{"formula": "Ta5TiC6", "sg": "C2/m", "xc": "PET-MAD-S 1.6 (machine-learned potential)", "remark": "without LO-TO splitting", "highest zone-center phonon frequency [cm-1]": 650}
{"formula": "Fe2CoNi", "sg": "R-3m, no. 166", "xc": "MEAM (force field)", "remark": "without LO-TO splitting", "highest zone-center phonon frequency [cm-1]": 296}
{"formula": "Sn3Ge4Se4Te3", "sg": "R3m", "xc": "SevenNet-0 (machine-learned potential)", "remark": "without LO-TO splitting", "highest zone-center phonon frequency [cm-1]": 178}
{"formula": "GeSiS2Se2", "sg": "C2", "case": "-0.5% uniaxial strain along [001]", "xc": "DFT-LDA", "remark": "without LO-TO splitting", "highest zone-center phonon frequency [cm-1]": 515}
{"formula": "alpha-zirconium", "sg": "P6_3/mmc, no. 194", "case": "ε_[0001] = +0.5%, uniaxial", "xc": "DFT (PBE)", "remark": "without LO-TO splitting", "highest zone-center phonon frequency [cm-1]": 145}
{"formula": "Li3Mg", "sg": "Fm-3m, no. 225", "xc": "DFT (PBE)", "remark": "without LO-TO splitting", "highest zone-center phonon frequency [cm-1]": 331}
{"formula": "NiSi", "sg": "Pmmn", "xc": "DFT-LDA", "remark": "without LO-TO splitting", "highest zone-center phonon frequency [cm-1]": 429, "lab value": "NiSi (Pnma): highest zone-centre phonon = 398 cm⁻¹ (film, Raman scattering at room temperature)"}
{"formula": "ordered HgSe0.5Te0.5", "sg": "R3m, no. 160", "xc": "DFT-LDA", "remark": "without LO-TO splitting", "highest zone-center phonon frequency [cm-1]": 169}